Computed values

According to BEEF-vdW, epsilon-FeSi in P213 has a cell volume per atom of 11.0 Å³ per atom. At the BEEF-vdW level, L21 Co2TiSn shows a cell volume per atom of 14.3 Å³ per atom. In experiments on Co2TiSn (Fm-3m), the volume is 14.02 Å³/atom (diffraction).